{"compound": "monoclinic Cu7Zn", "space_group": "P2/m", "system": "-3% strain applied along the [100] axis", "method": "PBEsol", "density of states within about 0.2 eV of the Fermi level [states/eV per atom]": 0.321, "uniaxial stress, positive in tension [GPa]": -4.049}
{"compound": "zinc-blende GaSb", "space_group": "F-43m", "system": "+3% uniaxial strain along [111], other dimensions held", "method": "LDA", "lowest optical phonon at the zone centre (negative if imaginary) [cm⁻¹]": 213.9}
{"compound": "orthorhombic BaSrZr2O6", "space_group": "Amm2", "method": "PBEsol", "remark": "doubtful", "hole mass (harmonic mean over directions) [m_e]": 1.248}
{"compound": "AlN", "space_group": "F-43m", "system": "+0.8% biaxial strain in the (110) plane", "method": "MEAM (force field)", "energy relative to the unstrained cell [meV/atom]": 1.434, "mean in-plane stress, positive in tension [GPa]": 2.778}
{"compound": "Ga2S2Se", "space_group": "Imm2", "method": "PET-MAD-S 1.6 (machine-learned potential)", "volume [Å³/atom]": 22.9}
{"compound": "tetragonal InAlP2", "space_group": "P-4m2", "method": "MS2", "mean electron effective mass [m_e]": 0.31}
{"compound": "hexagonal WSeTe", "space_group": "P-6m2", "system": "-0.75% isotropic strain within the (0001) plane", "method": "PBE+D3(BJ)", "calculated smallest direct gap [eV]": 0.832}
{"compound": "SiGe", "space_group": "Pmma", "method": "B3LYP", "calculated smallest direct gap [eV]": 1.821}
{"compound": "BaSnHf2O6", "space_group": "P4/mmm", "method": "SevenNet-l3i5 (machine-learned potential)", "shear modulus (Hill average) [GPa]": 78.35, "Young's modulus (Hill average) [GPa]": 202.2, "elastic constant C11 [GPa]": 307.6, "elastic constant C12 [GPa]": 92.63, "elastic constant C13 [GPa]": 85.59, "elastic constant C33 [GPa]": 302.7}
{"compound": "orthorhombic Ti3CoSi4", "space_group": "Pmmm", "system": "at 16 gigapascals", "method": "r²SCAN", "net magnetic moment [μB/atom]": 0.23}
{"compound": "hexagonal BaSnS3", "space_group": "P6_3/mmc", "method": "PBEsol", "remark": "doubtful: the gap is so narrow that the bands may be inverted", "mean electron effective mass [m_e]": 0.44}
{"compound": "monoclinic Au3CuSn4", "space_group": "P2/m", "method": "PET-OMat-S (machine-learned potential)", "shear modulus (Hill average) [GPa]": 22.93, "Young's modulus (Hill average) [GPa]": 62.12}
{"compound": "rhombohedral K4MnNi3F12", "space_group": "R-3m", "method": "PBE+U", "net magnetic moment [μB/atom]": 0.05}
{"compound": "GeP (germanium phosphide)", "system": "two-dimensional (2D) nanosheet, under an in-plane biaxial strain of +0.75%", "method": "HSE06", "calculated band gap [eV]": 2.44}
{"compound": "monoclinic PbCdS2O6", "space_group": "Pm", "system": "uniaxial [001] strain of +3%, laterally clamped", "method": "LDA", "energy relative to the unstrained cell [meV/atom]": 3.515, "uniaxial stress, positive in tension [GPa]": 2.855}
{"compound": "tetragonal RuCoSnAl", "space_group": "P4mm", "system": "+1% isotropic strain within the (001) plane", "method": "PBE", "strain normal to the (001) plane [%]": -0.715}
{"compound": "cubic Na3SbO4 (sodium orthoantimonate)", "space_group": "I-43m", "method": "PBE+D3(BJ)", "mean electron effective mass [m_e]": 0.40}
{"compound": "tellurobismuthite (bismuth(III) telluride)", "experiment": "density = 7.86 g/cm³ (tetradymite structure, from X-ray cell), a = 4.38, c = 30.36 Å (trigonal, layered)", "method": "r²SCAN+D3(BJ)", "density [g/cm³]": 7.604, "mean distance to the nearest neighbour [Å]": 3.099, "lattice constant a [Å]": 4.395, "lattice constant c [Å]": 31.37, "mean distance from the Bi site to its 6 nearest neighbours [Å]": 3.158}
{"compound": "rhombohedral TiVCN", "space_group": "R3m", "method": "PET-OMAD-S (machine-learned potential)", "volume [Å³/atom]": 9.1}
{"compound": "hexagonal NbMoN2", "space_group": "P-6m2", "system": "at 5 gigapascals", "method": "rSCAN", "density of states within about 0.2 eV of the Fermi level [states/eV per atom]": 0.379}
{"compound": "tetragonal RuRhAl2", "space_group": "P4/mmm", "system": "+2% strain applied along the [110] axis", "method": "MACE-MPA-0 (machine-learned potential)", "lowest optical phonon at the zone centre (negative if imaginary) [cm⁻¹]": 124.9}
{"compound": "cubic IrCuAl", "space_group": "F-43m", "method": "PET-OMat-S (machine-learned potential)", "lowest optical phonon at the zone centre (negative if imaginary) [cm⁻¹]": 177.1}
{"compound": "monoclinic HfV3O8", "space_group": "Pm", "method": "PBE", "density [g/cm³]": 3.755, "mean distance to the nearest neighbour [Å]": 1.816, "lattice constant a [Å]": 5.938, "lattice constant b [Å]": 3.824, "lattice constant c [Å]": 8.947, "β of the conventional cell [°]": 91.13}
{"compound": "CrMnO4", "space_group": "Cmmm", "experiment": "CrMnO4 (Cmcm): volume = 12.84 Å³/atom (298 K, diffraction)", "method": "PBE", "volume [Å³/atom]": 9.5}
{"compound": "rhombohedral Ag2TaNbO6", "space_group": "R3", "method": "PBEsol", "lattice constant a [Å]": 5.475, "lattice constant c [Å]": 13.83, "density [g/cm³]": 8.125, "mean distance to the nearest neighbour [Å]": 2.022, "shortest distance from Ta to its first shell of neighbours [Å]": 1.942, "longest distance from Ta to its first shell of neighbours [Å]": 2.052}
{"compound": "PdSeS", "space_group": "Pca21", "system": "-3% uniaxial strain along [010]", "method": "rev-vdW-DF2", "longest distance from Pd to its first shell of neighbours [Å]": 2.486, "mean transverse strain [%]": 0.536}
{"compound": "monoclinic Fe2RuNi", "space_group": "P2/m", "method": "SCAN", "net magnetic moment [μB/atom]": 1.62}
{"compound": "cubic BeSe (beryllium selenide)", "space_group": "F-43m", "system": "in the unit cell of BeS", "method": "PBEsol", "shear modulus (Hill average) [GPa]": 63.92, "Young's modulus (Hill average) [GPa]": 167.9, "elastic constant C11 [GPa]": 206.2, "elastic constant C12 [GPa]": 122.0, "elastic constant C44 [GPa]": 84.58}
{"compound": "Co3Zn6Al4", "space_group": "P63/mmc", "method": "PBE", "formation energy [eV/atom]": -0.20}
{"compound": "KSr2AsBr2", "space_group": "P-6m2", "method": "SCAN", "calculated band gap [eV]": 0.90}
{"compound": "C15 TaV2", "space_group": "Fd-3m", "system": "+1.6% strain applied along the [111] axis", "experiment": "unstrained TaV2 (MgCu2 type, Fd-3m): a = 7.16 Å (neutron diffraction)", "method": "PBEsol", "lattice constant a [Å]": 7.059, "density [g/cm³]": 10.69, "mean distance to the nearest neighbour [Å]": 2.626, "shortest distance from Ta to its first shell of neighbours [Å]": 2.907, "longest distance from Ta to its first shell of neighbours [Å]": 3.100, "mean transverse strain [%]": -0.655}
{"compound": "TiW", "space_group": "Pm-3m", "method": "PBEsol", "calculated band gap [eV]": 0.00}